First-principles data

trigonal In3YN4 (No. 164) by r2SCAN meta-GGA (remark: the magnetic order is undecided) → net magnetic moment 0.0 μB/atom
LiNbFe2P2 (P4mm) by r2SCAN meta-GGA → net magnetic moment 0.7 μB/atom
monoclinic Ir2O5 (No. 15) by r²SCAN+rVV10 → volume 10 Å³/atom
monoclinic CoFe2MnB4 (No. 6) by r2SCAN meta-GGA → shear modulus 156 GPa, Young's modulus 377 GPa
triclinic LiAl(SO3)2·10H2O (No. 1) by r²SCAN+rVV10 → shear modulus 18 GPa, Young's modulus 46 GPa
rhombohedral Y2GeS (No. 166), start: HSE06 by G0W0 from HSE06 with spin-orbit coupling → margin of the class by G0W0 0.27 eV, inversion energy by G0W0 (negative if inverted) -0.27 eV, lasting inversion energy by G0W0 -0.27 eV
triclinic Fe2(S2)(SO4)2·22H2O(1-10) (No. 2) by r²SCAN+rVV10 → ionization energy 5.8 eV
beta-AlCuO2 by r2SCAN meta-GGA → volume 11 Å³/atom; vs experiment: AlCuO2 (R-3m): volume = 10.04 Å³/atom (diffraction)
hexagonal Ru3TiB2 (No. 189) by r2SCAN meta-GGA (remark: the magnetic order is undecided) → largest atomic moment 0.36 μB, magnetisation 0.04 T, size of the spin polarisation at Fermi level 3 %, lead of parallel spins over the best other order -4 meV per magnetic atom
monoclinic Zn2MnHf (No. 11), compare: mixture by RPBE → volume in RPBE 15.83 Å³ per atom, formation energy in RPBE -0.168 eV per atom, largest moment on an atom in RPBE 2.04 μB
monoclinic HfSr3O5 (No. 13) by r2SCAN meta-GGA → volume 16 Å³/atom
BeB2O4 (R-3), (11-20) surface by r2SCAN meta-GGA → ionization energy 5.8 eV